PBEsol run on FeCo4 (space group No. 12), +2% uniaxial strain along [100] finished: longest distance from Fe to its first shell of neighbours = 2.508 Å, mean transverse strain = -0.498 %
PBEsol run on CoNi3Ge2Si2 (space group No. 6), +0.5% biaxial strain in the (001) plane finished: density of states within about 0.2 eV of the Fermi level = 0.284 states/eV per atom, energy relative to the unstrained cell = 0.551 meV/atom, mean in-plane stress, positive in tension = 1.427 GPa
PET-OMat-S (machine-learned potential) run on seifertite (silicon dioxide) (space group No. 60) finished: volume = 7.9 Å³/atom [measured: SiO2 (P3121): volume = 12.58 Å³/atom (diffraction)]
BLYP run on Ni3Cu (space group No. 65) (remark: doubtful: it includes the strain energy of another functional's geometry) finished: energy relative to the R-3m structure = 39.94 meV/atom